Calculated properties

We ran HSEsol on silver mercury aluminum telluride (AgHg2AlTe4) (space group I-42m, No. 121) (at 1.5 GPa) and found that its calculated band gap is 1.1 eV.

We ran DFT (PBEsol) on lead cadmium tin telluride (Pb2CdSnTe4) (space group P4mm, No. 99) and found that its average volume per atom is 31 Å³/atom.

We ran hybrid DFT (HSE06) on magnesium zinc oxide (Mg3ZnO4) (space group Cmmm, No. 65) and found that its calculated smallest direct gap is 5.336 eV.

We ran HSE12s on ScZrRuPt intermetallic (space group I-4m2, No. 119) and found that its calculated band gap is 0.0 eV.

We ran hybrid DFT (HSE06) on RbC2N2Br (space group C2/m) and found that its calculated band gap is 6.7 eV.

When Ti2WNi intermetallic (space group P4/mmm, No. 123) is calculated with EAM (force field), the Voigt–Reuss–Hill shear modulus is 64.86 GPa, the VRH-averaged elastic modulus E is 171.7 GPa, the c11 is 227.1 GPa, the c12 is 131.7 GPa, the c13 is 140.4 GPa and the c33 is 188.9 GPa.

When cadmium mercury telluride (Cd5HgTe6) (space group P31m, No. 157) is calculated with DFT (PBEsol), the average volume per atom is 34 Å³/atom.

We ran DFT (PBEsol) on CrCoNi2 intermetallic (space group P4/mmm, No. 123) (remark: doubtful) and found that its average DOS within approximately ±0.2 eV of the Fermi level is 1.157 states/eV per atom, its average v_F is 2.165 10⁵ m/s, its spin polarization near E_F is 79.71 %, its Voigt–Reuss–Hill shear modulus is 131.4 GPa, its VRH-averaged elastic modulus E is 331.1 GPa and its c11 is 338.5 GPa.

We ran hybrid DFT (HSE06) on RbCs2Bi intermetallic (space group Fm-3m, No. 225) and found that its average volume per atom is 51 Å³/atom.

We ran hybrid DFT (HSE06) on Pt3O8 (space group R-3) and found that its calculated band gap is 0.0 eV.

Experiment gives unstrained Ag1 Bi1 O1 Se1 (P4/nmm) a band gap of 0.95 eV (powder, diffuse reflectance). When Ag1 Bi1 O1 Se1 (space group P4/nmm, No. 129) (-3% biaxial strain in the (110) plane) is calculated with DFT-LDA (remark: doubtful: the gap is so narrow that the bands may be crossed or inverted), the calculated band gap is 0.1 eV.

When Sr2AsPS6 (space group R3) is calculated with rVV10, the calculated smallest direct gap is 2.132 eV.